Computed values

## NiB (nickel monoboride) (#63), -3.6% (100) biaxial strain
PBEsol results
volume per atom: 7.6 A^3/atom
experiment: unstrained NiB (Cmcm): volume 8.02 Å³/atom (diffraction)